DFT-r2SCAN run on Ac2SeTeH2 [P-3m1] finished: electron effective mass = 0.32 electron masses
DFT-PBEsol run on VCrP [P-62m] finished: volume = 11.6 Å³ per atom
DFT-r2SCAN run on Li2SnGeS4 [Cm], (100)-plane biaxial strain: -0.5% finished: calculated band gap = 2.23 eV
DFT-HSE06 run on IrSbP [P21/c] (remark: doubtful) finished: hole mass (harmonic mean over directions) = 0.333 m_e
HSE06+D3 run on PS3F [Pc] finished: shortest distance from S to its first shell of neighbours = 1.888 Å, longest distance from S to its first shell of neighbours = 2.113 Å
DFT-HSE06 run on Pb2FeNbO6 [Fm-3m] (remark: not the ground state) finished: largest spin moment on one atom = 4.243 μB; vs expt.: PbFe0.5Nb0.5O3 (alloy, rhombohedral perovskite, R3): ordered moment 0.8 μB (polycrystal, for Fe, 77 K, neutron diffraction)
DFT-PBEsol run on In4AlPSb4 [R3m] finished: elastic constant C33 = 90.87 GPa, elastic constant C44 = 19.92 GPa, Poisson's ratio (Hill average) = 0.301, Vickers hardness (empirical estimate) = 3.271 GPa, longitudinal speed of sound in a polycrystal = 3.798 km/s, transverse speed of sound in a polycrystal = 2.025 km/s
DFT-PBEsol run on enargite-type Cu3PSe4, +3% uniaxial deformation along [100], cell otherwise fixed finished: calculated band gap = 0.00 eV; vs expt.: unstrained Cu3PSe4 (Pmn21): band gap 1.35 eV (optical band gap)
rVV10 run on SnWS3Se [R3m] finished: density of states within about 0.2 eV of the Fermi level = 0.126 states/eV per atom
optB86b-vdW run on Sb2InSn [Cmmm] (remark: doubtful: it includes the strain energy of another functional's geometry) finished: formation energy = -0.01 eV per atom
DFT-PBEsol run on Mg2Zn3SeSTe3 [C2221] finished: formation energy = -0.65 eV per atom
PET-OMat-S (machine-learned potential) run on CoNi3Ge2 [P3m1] finished: bulk modulus = 180 GPa
DFT-r2SCAN run on MgGeIn2Ga2O8 [Cm] finished: mean distance from the Ga site to its first shell of neighbours = 1.981 Å
PET-OMAD-S (machine-learned potential) run on WHf2Si2C5 [R3m] finished: formation energy = 0.10 eV per atom
DFT-r2SCAN run on MgIn2SnN4 [I-42m] finished: volume = 14.8 Å³ per atom
DD-PBE0 run on CsBrF6 [R-3m] finished: calculated smallest direct gap = 7.757 eV
HSE06+BSE run on zircon-type HfSiO4, (001)-plane biaxial strain: -0.5% finished: binding energy of the lowest direct exciton = 1.005 eV, energy of the lowest bright exciton = 6.675 eV, refractive index at 589 nm with excitons = 2.019
revTPSS run on NbWAl6 [C2/m] finished: density of states within about 0.2 eV of the Fermi level = 0.426 states/eV per atom
r²SCAN+D3(BJ) run on NbSe2 [P63mc], -1% axial strain in the [11-20] direction finished: volume = 21.7 Å³ per atom; vs expt.: unstrained NbSe2 (P-6m2): volume 22.24 Å³/atom (diffraction)
DFT-PBEsol run on CuFe3PtNi [Pm] finished: mean distance from the Cu site to its 13 nearest neighbours = 2.633 Å
DFT-r2SCAN run on Tl4C2SeS5 [C2] finished: formation energy = -0.15 eV per atom
SevenNet-l3i5 (machine-learned potential) run on PdCoCu4 [Pmmm] finished: shear modulus (Hill average) = 55.00 GPa, Young's modulus (Hill average) = 150.8 GPa, Poisson's ratio (Hill average) = 0.370, longitudinal speed of sound in a polycrystal = 5.305 km/s, transverse speed of sound in a polycrystal = 2.406 km/s, elastic Debye temperature = 350.6 K
DFT-PBEsol run on scheelite-type SrZnF4 finished: lattice constant a = 5.433 Å, lattice constant c = 11.64 Å, density = 4.429 g/cm³, mean distance to the nearest neighbour = 2.015 Å; vs expt.: a = 5.44, c = 11.645 Å (scheelite)
DD-RSH-CAM run on ZnGeO3 ilmenite finished: calculated smallest direct gap = 6.045 eV
EAM (force field) run on Co2PdNi3 [P2/m] (remark: without LO-TO splitting) finished: highest zone-center phonon = 297 cm⁻¹
M06-SX run on Ta2Pt [I4/mmm] finished: density of states within about 0.2 eV of the Fermi level = 0.653 states/eV per atom, mean Fermi velocity = 6.053 10⁵ m/s
PBEsol+DMFT run on Mo3VS2Se6 [Pm], (001)-plane biaxial strain: +1.2% finished: largest lasting moment of a d shell in the paramagnet = 0.376 μB, largest instantaneous moment of a d shell = 1.845 μB, mass enhancement of the quasiparticles = 1.283
r²SCAN+D3(BJ) run on C16H6S6 [C2/c] finished: hole mass (harmonic mean over directions) = 1.291 m_e
DFT (LDA) run on Mg4ZnS5 [R3m], -0.75% axial strain in the [11-20] direction finished: electron effective mass = 0.23 electron masses
DFT-r2SCAN run on Pb4Cd2Se5Te [P-3m1] finished: electron effective mass = 0.17 electron masses
DFT-r2SCAN run on Ca2Ni2O5 [P4/mmm] (remark: doubtful) finished: density of states within about 0.2 eV of the Fermi level = 0.410 states/eV per atom
DFT-r2SCAN run on Sr2CdH6 [P-3m1], in the unit cell of Sr2MgH6 finished: hole mass (harmonic mean over directions) = 0.414 m_e, shear modulus (Hill average) = 38.67 GPa, Young's modulus (Hill average) = 94.85 GPa, elastic constant C11 = 104.8 GPa, elastic constant C12 = 32.74 GPa